* palladium [Im-3m]: EAM (force field) volume 15.2 Å³/atom; vs experimental value: Pd (Fm-3m): volume = 14.71 Å³/atom (diffraction)
* Zn2AgMg [Fm-3m], under 8 GPa: PET-MAD-S 1.6 (machine-learned potential) volume 14.6 Å³/atom
* Pt2NCl [P-4m2]: GGA-PBEsol volume 15.0 Å³/atom
* CdPb2SeTe2 [I4mm], +1% isotropic strain within the (001) plane: PET-MAD-S 1.6 (machine-learned potential) volume 31.5 Å³/atom
* potassium tetrachloropalladate(II) [I4/mmm]: GGA-PBE (remark: doubtful) density of states within about 0.2 eV of the Fermi level 0.208 states/eV per atom
* Mg3GeO4 [Cm], -1.5% isotropic strain within the (010) plane: rev-vdW-DF2 lattice constant a 4.220 Å, lattice constant b 4.253 Å, lattice constant c 9.651 Å, density 4.096 g/cm³, mean distance to the nearest neighbour 2.010 Å, shortest distance from Ge to its first shell of neighbours 1.902 Å
* SiSn [P63mc]: GW (G0W0 from PBE) computed smallest direct gap 0.571 eV
* In2GaN3 [P3m1]: PET-OMAD-S (machine-learned potential) formation energy -0.15 eV/atom
* Zn2MgO3 [P3m1], +1.5% (0001) biaxial strain, out-of-plane dimension fixed: r²SCAN computed band gap 1.64 eV; vs experimental value: Zn2MgO3 (alloy, P63mc): band gap = 3.99 eV (film, optical transmission)
* In2ScN3 [Cmc21], uniaxially strained by -0.5% along [001]: MACE-MPA-0 (machine-learned potential) energy relative to the unstrained cell 0.148 meV/atom, uniaxial stress, positive in tension -0.604 GPa
* Zn6CdO7 [R3m]: rev-vdW-DF2 (remark: doubtful: it includes the strain energy of another functional's geometry) formation energy -1.49 eV/atom
* Ga2AlInS6 [Cm]: GGA-PBEsol computed smallest direct gap 1.583 eV
* Ge3Si3N8 [P-6], +1.5% (0001) biaxial strain, out-of-plane dimension fixed: GGA-PBE (remark: doubtful) hole mass (harmonic mean over directions) 2.945 m_e
* rutile hafnium oxide [P42/mnm]: GGA-PBEsol bulk modulus 222 GPa; vs experimental value: HfO2 (PbCl2 type, Pnma): bulk modulus = 340 GPa
* Sc2O2Se [I4/mmm]: MACE-MPA-0 (machine-learned potential) bulk modulus 85 GPa
* VHI [P63/mmc]: DFT-LDA net magnetic moment 1.00 μB/atom
* Co3Ru3Nb2 [P-4m2]: PET-OMat-S (machine-learned potential) shear modulus (Hill average) 101.3 GPa, Young's modulus (Hill average) 264.7 GPa, elastic constant C11 302.1 GPa, elastic constant C12 188.4 GPa, elastic constant C13 189.2 GPa, elastic constant C33 313.3 GPa
* TiTaO4 [Cmmm], at 2.5 GPa: SevenNet-l3i5 (machine-learned potential) volume 11.3 Å³/atom
* antiperovskite Ca3SbN, [110] axis strained by +2%, remaining dimensions unchanged: GGA-PBE lowest optical phonon at the zone centre (negative if imaginary) 94.24 cm⁻¹
* PtIrW2 [Pmm2], -0.75% isotropic strain within the (100) plane: r²SCAN computed band gap 0.00 eV
* Zr2CSi [Pmmn]: DFT-LDA density of states within about 0.2 eV of the Fermi level 0.272 states/eV per atom
* MgSnCd2O4 [Pmm2]: GGA-PBE longest distance from Sn to its first shell of neighbours 2.255 Å
* Ga4Ni [I4/mmm]: GGA-PBE volume 17.4 Å³/atom
* NiCoGeSi [P21], +1.5% isotropic strain within the (010) plane: MACE-MPA-0 (machine-learned potential) energy relative to the unstrained cell 4.042 meV/atom, mean in-plane stress, positive in tension 3.547 GPa